{"formula": "211 MAX phase Ti2AlC", "case": "-0.75% (0001) biaxial strain", "xc": "PBE", "theoretical bandgap energy [eV]": 0.0, "expt.": "unstrained Ti2AlC (MAX phase, P63/mmc): band gap = 0 eV (a metal, no gap)"}
{"formula": "GaBP2", "sg": "P3m1", "xc": "PBE+D3(BJ)+SOC", "theoretical bandgap energy [eV]": 0.3}
{"formula": "BeZnS2", "sg": "No. 156", "case": "under uniaxial strain of +2% in the [0001] direction, other dimensions fixed", "xc": "LDA", "theoretical bandgap energy [eV]": 2.8}
{"formula": "MgAgSb (magnesium silver antimonide)", "sg": "No. 216", "case": "under an applied pressure of 3 GPa", "xc": "LDA", "theoretical bandgap energy [eV]": 0.0, "expt.": "MgAgSb (I-4c2) at ambient pressure: band gap = 0.16 eV (estimate from experiment)"}
{"formula": "CrB-type nickel monoboride", "case": "-2.4% biaxial strain in (100), no Poisson relaxation", "xc": "r2SCAN", "theoretical bandgap energy [eV]": 0.0, "expt.": "unstrained NiB (Cmcm): band gap = 0 eV (metallic, no gap)"}
{"formula": "rock-salt calcium selenide", "sg": "No. 225", "case": "under an applied pressure of 3 GPa", "xc": "WC+SOC", "theoretical bandgap energy [eV]": 1.6, "expt.": "CaSe (Fm-3m) at ambient pressure: band gap = 3.85 eV"}
{"formula": "α-LiBi", "xc": "LDA", "theoretical bandgap energy [eV]": 0.0, "expt.": "band gap = 0 eV (α, L1_0, a metal, no gap)"}
{"formula": "ordered Ga0.5Al0.5P0.5Sb0.5", "sg": "No. 156", "xc": "HSE06@PBE", "theoretical bandgap energy [eV]": 0.8}